DFT results

Compound & Space group & Case & Method & Remark & Result & measured \\
\hline
Mo1 Se3 Te3 W2 & P3m1, No. 156 & at 2 GPa & r²SCAN+rVV10 & - & volume 22 Å³/atom & - \\
Co1 Ge1 Sc2 Si1 & C2/m, No. 12 & - & r²SCAN+rVV10 & doubtful: it includes the strain energy of another functional's geometry & E$_{f}$ -0.9 eV per atom & - \\
La2 Pt1 & Pnma, No. 62 & - & vdW-DF2 & doubtful: it includes the strain energy of another functional's geometry & E$_{f}$ -0.9 eV per atom & - \\
Pd3 Rh1 & C2/m, No. 12 & - & HSE12s & - & theoretical bandgap 0.0 eV & - \\
C$_{3}$H$_{6}$Cl$_{6}$Si$_{3}$ & P$\bar{1}$, No. 2 & at 1 GPa & HSE06+D3(BJ) & doubtful: the cell isn't fully relaxed & theoretical direct band gap 6.687 eV; harmonic mean of the directional hole effective masses 2.608 m_0 & - \\
Os1 Ta5 & P4/mmm, No. 123 & - & r2SCAN meta-GGA & - & ρ$_{calc}$ 17.52 g/cc; average distance from each atom to its closest neighbor 2.809 Å; lattice parameter along the a axis 3.225 Å; c 9.978 Å; average of the 8 shortest interatomic distances from the Os site 2.778 Å & - \\
α-Sr$_{2}$VO$_{4}$ & I4/mmm, No. 139 & - & r2SCAN meta-GGA & - & lattice parameter along the a axis 3.799 Å; c 12.73 Å; ρ$_{calc}$ 5.243 g/cc; average distance from each atom to its closest neighbor 2.100 Å & a = 3.839, c = 12.548 Å (powder, 305 K, synchrotron XRD) \\
Mg1 O1 Zr3 & Cmcm, No. 63 & - & DFT (PBEsol) & - & bulk elastic modulus 109 GPa & - \\
Cd1 Hf1 Mg1 O4 & Imma, No. 74 & on the lattice of MgZnHfO4 & evGW@r²SCAN & - & theoretical bandgap 5.5 eV & - \\
cubic perovskite BaNbO3 & Pm-3m & - & rSCAN & - & D(E) averaged from about 0.2 eV below to about 0.2 eV above E$_{F}$ 0.253 states/eV per atom & - \\
Co1 Ni2 Sn1 & F$\bar{4}$3m, No. 216 & - & r2SCAN meta-GGA & - & total magnetic moment per atom 0.5 μB per atom & - \\
O4 Pb2 Zr1 & I4/mmm, No. 139 & - & DFT (PBEsol) & - & wavenumber of the lowest-lying optical phonon at the Brillouin zone centre (negative if imaginary) -107.3 cm^-1; mean high-frequency relative permittivity 7.394; directionally averaged long-wavelength refractive index 2.719 & - \\
C$_{12}$H$_{12}$N$_{2}$Te$_{2}$ & P$\bar{1}$, No. 2 & +1.5% uniaxial strain along [001] & r²SCAN+D3(BJ) & - & electron band mass 1.17 m_0 & - \\
Cu6 Sn1 & R$\bar{3}$m, No. 166 & +2.25% biaxial strain in the (10-10) plane, other dimensions held & HSE06 hybrid DFT & - & theoretical bandgap 0.0 eV & - \\
Ge1 Si10 Sn1 & P3m1, No. 156 & - & DFT (PBEsol) & - & E$_{f}$ 0.1 eV per atom & - \\
ordered HfSSe$_{0.5}$Te$_{0.5}$ & Cm, No. 8 & Cm order with 50% unlike pairs & rVV10 & - & Voigt–Reuss–Hill shear modulus 16.70 GPa; Young's modulus (Voigt–Reuss–Hill average) 43.18 GPa; maximum phonon frequency at Γ (simulation cell) 317.8 cm^-1; Poisson's ratio (Voigt–Reuss–Hill average) 0.293 & - \\
P1 Sb5 Sc6 & C2/m, No. 12 & - & PET-MAD-S 1.6 (machine-learned potential) & - & bulk elastic modulus 71 GPa & - \\
Al1 K1 Se2 & I4/mcm, No. 140 & -2.4% biaxial strain in the (001) plane & HLE17 & doubtful & electron band mass 0.30 m_0 & - \\
CO$_{2}$ (carbon dioxide) & Pbcn, No. 60 & at 3 GPa & DFT-LDA & - & harmonic mean of the directional hole effective masses 2.111 m_0 & - \\
Ba2 H1 P1 & P4/nmm, No. 129 & - & GW (G₀W₀@HSE06) & - & theoretical bandgap 1.7 eV & - \\
C$_{48}$H$_{20}$I$_{4}$ & P$\bar{1}$, No. 2 & - & r²SCAN+D3(BJ) & doubtful & electron band mass 2.82 m_0 & - \\
Cd1 Pb2 S4 Sn1 & C2/m, No. 12 & on the lattice of MgPb2SnS4 & HSE06 hybrid DFT & - & theoretical direct band gap 0.967 eV & - \\
Ag1 Cu1 F8 Ti1 & P3m1, No. 156 & - & HSEsol & - & total magnetic moment per atom 0.1 μB per atom & - \\
Co1 Ir9 Ru2 & P4/mmm, No. 123 & +1.2% biaxial strain in the (001) plane & DFT (PBEsol) & - & volume 14 Å³/atom & - \\